Simulation summary

In the lab, Cu2NiSn (Fm-3m) shows a volume of 13.26 Å³/atom (diffraction).
Q: What does r2SCAN+rVV10 give for tetragonal Cu2NiSn (P4/mmm, no. 123)?
A: The volume is 13.3 Å³ per atom.